Computed values

Li2Fe2PAs [P4mm, tetragonal] was studied in GGA-PBEsol, where its computed band gap equals 0.00 eV.
A Ga-on-Si substitution in orthorhombic palladium monosilicide (25% Ga) was studied in GGA-PBEsol, where its density of states within about 0.4 eV of the Fermi level equals 0.241 states/eV per atom.
Within CHGNet 0.3.0 (machine-learned potential), a (0001) slab of Mn3Sn [P63/mmc, hexagonal] (4.2 Å film) is found to have a surface energy of 1.16 J/m2.
SiC3 [C2, monoclinic] was studied in PET-MAD-S 1.6 (machine-learned potential), where its formation energy equals 1.00 eV/atom.
The (100) surface of In5Sb4Bi [Imm2] (4.7 Å film) was studied in AM05, where its electron affinity equals 3.42 eV.
Within r²SCAN, the (001) surface of IrSi [P213] (9.5 Å film) is found to have a surface energy of 1.41 J/m2.
CdZn3O4 [Pm] was studied in GGA-PBEsol, where its computed band gap equals 0.25 eV. In the lab, CdZn3O4 (alloy, P63mc) shows a band gap of 2.46 eV (film, near-band-edge luminescence).
The (110) surface of Ru2GaAl [P4/mmm] (4.2 Å film) was studied in GGA-PBE (remark: doubtful: it includes the strain energy of another functional's geometry), where its surface energy equals 2.13 J/m2.
Within HSE06@PBE, Al3InAs4 [P-43m] is found to have a computed band gap of 2.07 eV.
Within PBE+D3(BJ), Sn3S5Se [P3m1] is found to have a bulk modulus of 35 GPa.
An As-on-Si substitution in MoNiSi [F-43m, cubic] (1 in 8) was studied in GGA-PBE, where its lattice constant a equals 5.618 Å, its mean distance from the doped site to its 4 nearest neighbours equals 2.462 Å and its change in volume per atom equals 0.774 %.
WMo2S3Se3 [Cm] was studied in PBE+D3(BJ), where its volume equals 18.6 Å³/atom.
The (100) surface of lautite (CuAsS) [Pnma] (17.1 Å film) was studied in GGA-PBE, where its ionization potential equals 4.35 eV.
A thin (10-10)-oriented layer of AgTiGe (about 12 Å thick (on the ordered crystal's own axes), with Zn for the outermost Ag) was studied in GGA-PBE, where its magnetic moment equals 0.08 μB/atom.
A Sn-on-Si substitution (next to 1 Co, 3 Si and 3 V) in VCo2Si6 [P-3m1, trigonal] (1 in 24) was studied in GGA-PBE, where its lattice constant a equals 3.677 Å, its lattice constant c equals 10.72 Å, its mean distance from the doped site to its 7 nearest neighbours equals 2.700 Å and its change in volume per atom equals 1.919 %.
Ge5Si [Cm, monoclinic] was studied in GGA-PBEsol, where its computed widest gap near the Fermi level equals 0.301 eV and its computed gap between filled and empty levels equals 0.301 eV.
A (1 1 0) slab of rock salt tantalum monocarbide (9.5 Å film) was studied in GGA-PBE, where its density of states within about 0.2 eV of the Fermi level equals 0.365 states/eV per atom.
A neutral Ca vacancy in calcite CaCO3 [R-3c] (40-atom cell) was studied in r²SCAN+rVV10, where its computed widest gap near the Fermi level equals 5.609 eV and its computed gap between filled and empty levels equals 0.000 eV.
Within DFT-LDA, a two-dimensional (2D) nanosheet of Sb4SSeTe4 [Cm, monoclinic] (2 layers) (remark: doubtful) is found to have an ionization potential of 5.60 eV.
S substituting for N (next to 1 Hf, 1 Nb and 4 Zr) in Hf2Zr3NbN6 [P2/m] (1 in 12) was studied in SevenNet-l3i5 (machine-learned potential), where its substitution energy equals 1.65 eV.
Within r²SCAN, a neutral La vacancy in Ba2LaNbO6 [C2/m, monoclinic] (40-atom cell) is found to have a mean outward shift of the defect site's first shell of neighbours of -0.027 Å and a largest shift of a host atom of 0.408 Å.
Within HSE06@PBE, a (1 0 0) slab of barium disulfide (BaS2) [Cmmm, orthorhombic] (8.6 Å film) is found to have an electron affinity of 2.13 eV.
A thin (001)-oriented layer of WGeSi (about 12 Å thick ({101} on the underlying tetragonal axes), with Pd for the outermost Ge) was studied in GGA-PBE, where its density of states within about 0.2 eV of the Fermi level equals 0.701 states/eV per atom.
Within GGA-PBEsol, GeSi3 [R3m, rhombohedral] is found to have a computed smallest direct gap of 1.062 eV.